GGA-PBE run on Hf3Si3N8 [P-6] finished: density = 6.343 g/cm³, mean distance to the nearest neighbour = 1.836 Å, lattice constant a = 8.360 Å, lattice constant c = 3.165 Å, mean distance from the Hf site to its 4 nearest neighbours = 2.028 Å
GGA-PBEsol run on AgCoO2 [R-3m] finished: density = 7.966 g/cm³, mean distance to the nearest neighbour = 2.074 Å, lattice constant a = 2.801 Å [lab value: a = 2.873, c = 18.336 Å (3-layer polytype, powder)]
rev-vdW-DF2 run on WSeTe [P6̄m2] finished: density = 9.429 g/cm³, mean distance to the nearest neighbour = 2.644 Å, lattice constant a = 3.415 Å, lattice constant c = 13.62 Å, mean distance from the W site to its 6 nearest neighbours = 2.644 Å
GGA-PBEsol run on RuMoN₂ [P4/mmm] finished: density = 9.545 g/cm³, mean distance to the nearest neighbour = 2.125 Å, lattice constant a = 3.035 Å, lattice constant c = 4.249 Å, mean distance from the Ru site to its 6 nearest neighbours = 2.139 Å
GGA-PBE run on ordered NbNiGe₀.₅Si₁.₅ [Pm] finished: density = 6.607 g/cm³, mean distance to the nearest neighbour = 2.432 Å, lattice constant a = 5.991 Å, lattice constant b = 2.922 Å, lattice constant c = 6.608 Å, β of the conventional cell = 91.13 °
GGA-PBE run on BaCu [Pm3̄m] finished: density = 5.321 g/cm³, mean distance to the nearest neighbour = 3.440 Å, lattice constant a = 3.972 Å, shortest distance from Cu to another atom = 3.440 Å
GGA-PBE run on RuPtNi2Al8 [C2] finished: density = 5.706 g/cm³, mean distance to the nearest neighbour = 2.532 Å, lattice constant a = 7.859 Å, lattice constant b = 5.978 Å, lattice constant c = 7.866 Å, β of the conventional cell = 97.59 °
GGA-PBEsol run on Os₃Ga [Fm3̄m] finished: density = 18.84 g/cm³, mean distance to the nearest neighbour = 2.636 Å, lattice constant a = 6.089 Å, mean distance from the Os site to its 8 nearest neighbours = 2.636 Å
GGA-PBEsol run on AgBiSeTe [R3m] finished: density = 6.828 g/cm³, mean distance to the nearest neighbour = 2.768 Å, lattice constant a = 4.808 Å, lattice constant c = 19.07 Å, mean distance from the Ag site to its 4 nearest neighbours = 2.781 Å
r²SCAN run on magnesium antimonate (MgSb₂O₆) [Cmmm] finished: density = 5.915 g/cm³, mean distance to the nearest neighbour = 1.955 Å, lattice constant a = 6.497 Å, lattice constant b = 6.714 Å, lattice constant c = 9.367 Å [lab value: MgSb2O6 (byströmite, P42/mnm): density 5.99 g/cm³ (calculated from X-ray cell)]
PBE+D3(BJ) run on hafnium(IV) telluride (HfTe₂) [P3̄m1] finished: density = 8.378 g/cm³, mean distance to the nearest neighbour = 2.872 Å, lattice constant a = 3.887 Å, lattice constant c = 6.568 Å, mean distance from the Te site to its 3 nearest neighbours = 2.872 Å [lab value: a = 3.951, c = 6.659 Å (CdI2 type)]
GGA-PBEsol run on lithium selenoindate (LiInSe₂) [P4̄m2] finished: density = 4.528 g/cm³, mean distance to the nearest neighbour = 2.533 Å, lattice constant a = 4.136 Å, lattice constant c = 5.998 Å, mean distance from the Li site to its 4 nearest neighbours = 2.511 Å [lab value: LiInSe2 (orthorhombic, Pna21): density 4.47 g/cm³]
GGA-PBE run on zinc metagermanate (ZnGeO₃) [C2/c] finished: density = 4.911 g/cm³, mean distance to the nearest neighbour = 1.813 Å, lattice constant a = 10.24 Å, lattice constant b = 9.564 Å, lattice constant c = 5.512 Å, β of the conventional cell = 111.3 °
GGA-PBE run on Sr₂ZnBi₂ [Ibam] finished: density = 6.369 g/cm³, mean distance to the nearest neighbour = 3.031 Å, lattice constant a = 7.083 Å, lattice constant b = 13.92 Å, lattice constant c = 6.964 Å, mean distance from the Sr site to its 8 nearest neighbours = 3.467 Å
GGA-PBEsol run on AsSb [P4/mmm] finished: density = 6.706 g/cm³, mean distance to the nearest neighbour = 2.838 Å, lattice constant a = 2.929 Å, lattice constant c = 5.677 Å, mean distance from the As site to its 6 nearest neighbours = 2.899 Å [lab value: AsSb (hexagonal, R-3m): density 6 g/cm³ (298 K)]
PBE+D3(BJ) run on rock-salt cadmium monoxide finished: density = 8.018 g/cm³, mean distance to the nearest neighbour = 2.369 Å, lattice constant a = 4.738 Å, shortest distance from Cd to another atom = 2.369 Å [lab value: density 8.2386 g/cm³ (monteponite, X-ray), a = 4.695 Å (298 K)]
GGA-PBE run on TiSiCO₆ [P2] finished: density = 2.493 g/cm³, mean distance to the nearest neighbour = 1.514 Å, lattice constant a = 4.788 Å, lattice constant b = 5.570 Å, lattice constant c = 5.122 Å, β of the conventional cell = 116.2 °
GGA-PBE run on rock-salt aluminium antimonide [Fm3̄m] finished: density = 5.177 g/cm³, mean distance to the nearest neighbour = 2.879 Å, lattice constant a = 5.757 Å, mean distance from the Sb site to its 6 nearest neighbours = 2.879 Å [lab value: AlSb (F-43m): density 4.26 g/cm³ (300 K)]
GGA-PBEsol run on K [Fm-3m] finished: density = 0.914 g/cm³ [lab value: K (cubic, Im-3m): density 0.86 g/cm³ (293 K)]
GGA-PBE run on Bi₄As [I4/mmm] finished: density = 10.23 g/cm³, mean distance to the nearest neighbour = 3.221 Å, lattice constant a = 3.835 Å, lattice constant c = 20.10 Å, mean distance from the As site to its 8 nearest neighbours = 3.169 Å
GGA-PBE run on Cu₂HgSiO₄ [P3̄m1] finished: density = 6.894 g/cm³, mean distance to the nearest neighbour = 1.922 Å, lattice constant a = 3.081 Å, lattice constant c = 12.30 Å, mean distance from the Hg site to its 6 nearest neighbours = 2.337 Å
GGA-PBEsol run on Mg2Hg3Te5 [Imm2] finished: density = 6.289 g/cm³, mean distance to the nearest neighbour = 2.795 Å, lattice constant a = 4.603 Å, lattice constant b = 22.95 Å, lattice constant c = 6.442 Å, mean distance from the Hg site to its 4 nearest neighbours = 2.819 Å
GGA-PBEsol run on cuprite (red copper oxide), +2.4% (001) biaxial strain finished: density = 6.272 g/cm³, mean distance to the nearest neighbour = 1.834 Å, shortest distance from Cu to its first shell of neighbours = 1.834 Å, longest distance from Cu to its first shell of neighbours = 1.834 Å [lab value: unstrained Cu2O (cuprite, Pn-3m): density 6.104 g/cm³ (299 K)]
r2SCAN+D3(BJ) run on SbB₇P₈ [Pmm2] finished: density = 2.729 g/cm³, mean distance to the nearest neighbour = 1.883 Å, lattice constant a = 3.256 Å, lattice constant b = 7.010 Å, lattice constant c = 11.87 Å, mean distance from the Sb site to its 3 nearest neighbours = 2.385 Å